MgAg2SnSe4 (P-42m) (+3% uniaxial strain along [001], other dimensions held) was studied in r²SCAN (remark: without LO-TO splitting), where its highest-frequency Γ mode without LO–TO splitting equals 279 1/cm. Ca3Zn2Ga (P4/mmm) was studied in GGA-PBEsol, where its E_f equals -0.30 eV/atom. Within HLE17, In5N2PSbAs (No. 8) is found to have a DOS within ~0.2 eV of E_F of 0.107 states/eV per atom. CaZn4Si3 (P4/mmm) was studied in GGA-PBEsol (remark: without LO-TO splitting), where its highest-frequency Γ mode without LO–TO splitting equals 436 1/cm. Ti2InS (No. 160) was studied in PET-MAD-S 1.6 (machine-learned potential), where its bulk modulus equals 108 GPa. Within HSE12s, MgNi2Cu3 (No. 191) is found to have a mean atomic volume of 13.4 Å^3/atom. CsBiS2 (No. 166) was studied in HSE06, where its cell length a equals 4.182 Å, its unit-cell parameter c equals 24.20 Å, its ρ equals 5.519 g cm⁻³ and its mean nearest-neighbour distance equals 3.012 Å. SiO2 (P6322) (+1.6% uniaxial strain along [0001]) was studied in GGA-PBEsol, where its calculated lowest direct bandgap equals 5.556 eV. In the lab, unstrained SiO2 (P42/mnm) shows an optical gap of 8.75 eV (single crystal, 290 K, optical absorption threshold). MgSeO4 (magnesium selenate) (No. 82) was studied in HSE06+BSE, where its E_b^exc of the direct-exciton ground state equals 3.000 eV, its photon energy of the first optically allowed exciton resonance equals 4.690 eV and its refractive index at 589 nm including excitonic effects equals 1.534. Ag2P2O7 (No. 12) was studied in N12, where its calculated band gap E_g equals 0.00 eV. CaZrHf2O7 (C2) was studied in r²SCAN (remark: doubtful), where its hole eff. mass (directional harmonic avg.) equals 2.419 m_e. Within GGA-PBEsol, Li2TlCl3 (Immm) (remark: without LO-TO splitting) is found to have a highest-frequency Γ mode without LO–TO splitting of 350 1/cm. Cd4S3Se (I4/mmm) (+2% uniaxial strain along [100], other dimensions held) was studied in HSE06, where its calculated band gap E_g equals 0.83 eV. HgMg4Se2Te3 (R3m) was studied in mBEEF, where its hole eff. mass (directional harmonic avg.) equals 0.270 m_e. Within GGA-PBEsol, IrTaO4 (No. 109) is found to have a Θ_D (elastic) of 428.7 K. Within DD-RSH-CAM, Y2O2Te (yttrium oxytelluride) (No. 139) (at 5 GPa) is found to have a calculated lowest direct bandgap of 3.394 eV. CdBe3S3Se (No. 25) (+3% uniaxial strain along [100]) was studied in LDA (remark: without LO-TO splitting), where its highest-frequency Γ mode without LO–TO splitting equals 607 1/cm. Within SOGGA, Zr2AgCd (No. 123) is found to have a mean atomic volume of 19.6 Å^3/atom. BeCdPb2P4 (No. 82) was studied in PET-OMAD-S (machine-learned potential), where its Hill-averaged shear modulus G_H equals 28.48 GPa, its Hill-averaged Young's modulus equals 73.96 GPa, its elastic stiffness constant C11 equals 84.37 GPa, its elastic stiffness constant C12 equals 48.25 GPa, its elastic stiffness constant C13 equals 48.99 GPa and its elastic stiffness constant C33 equals 90.19 GPa. Within r2SCAN+D3(BJ), Sn2PtS3Se3 (No. 156) (+2.4% uniaxial strain along [0001]) is found to have a mean atomic volume of 23.5 Å^3/atom. Within GGA-PBEsol, MgPtO3 (No. 63) is found to have an E_f of -1.45 eV/atom. Within r²SCAN, Ti2ZrS4Se2 (P3m1) (-1% biaxial strain in the (0001) plane) is found to have a DOS within ~0.2 eV of E_F of 0.126 states/eV per atom. MgZr3 (No. 139) (+0.75% biaxial strain in the (001) plane) was studied in r2SCAN+D3(BJ), where its average Fermi velocity equals 2.454 10⁵ m/s, its strain energy equals 1.069 meV/atom and its ⟨σ_∥⟩ (tension positive) equals 1.082 GPa. Nb8Tl (No. 69) (on the lattice of Nb8Al) was studied in r²SCAN, where its mean nearest-neighbour distance equals 2.797 Å and its mean bond length between the Tl site and its 14 nearest neighbours equals 3.043 Å. Within PET-MAD-S 1.6 (machine-learned potential), In3B2As5 (No. 119) is found to have an E_f of 0.00 eV/atom. ScTaP2 (No. 166) (on the lattice of ScZrP2) was studied in r²SCAN, where its mean nearest-neighbour distance equals 2.624 Å and its mean bond length between the Ta site and its 6 nearest neighbours equals 2.599 Å. InAlS2 (No. 8) was studied in rVV10, where its mean atomic volume equals 25.1 Å^3/atom. Pd4InGaAl4 (No. 12) (-3% uniaxial strain along [001]) was studied in CHGNet 0.3.0 (machine-learned potential), where its mean atomic volume equals 17.2 Å^3/atom. CrTiSi3C5 (No. 156) (+1% biaxial strain in the (0001) plane, other dimensions held) was studied in CHGNet 0.3.0 (machine-learned potential), where its lowest zone-centre optic mode frequency (negative when imaginary) equals 33.09 1/cm. Within GGA-PBEsol, RbAgMgCl4 (I4mm) (on the lattice of RbKMgCl4) is found to have a calculated lowest direct bandgap of 2.926 eV. Within GGA-PBEsol, Lu2Pd2PBiO2 (P4mm) (on the lattice of La2Pd2PBiO2) (remark: without LO-TO splitting) is found to have a highest-frequency Γ mode without LO–TO splitting of 448 1/cm. Ti5Cu (No. 123) was studied in MACE-MPA-0 (machine-learned potential), where its Hill-averaged shear modulus G_H equals 29.78 GPa, its Hill-averaged Young's modulus equals 82.88 GPa, its elastic stiffness constant C11 equals 190.1 GPa, its elastic stiffness constant C12 equals 74.70 GPa, its elastic stiffness constant C13 equals 123.4 GPa and its elastic stiffness constant C33 equals 127.8 GPa.